Calculated properties

With DFT-LDA, we obtain for LiC in Immm (biaxial ε_∥ = -0.75%, (100) plane) a mean atomic volume of 10.9 Å3/atom. Measurements on unstrained LiC (Immm) find a volume of 11.99 Å³/atom (diffraction).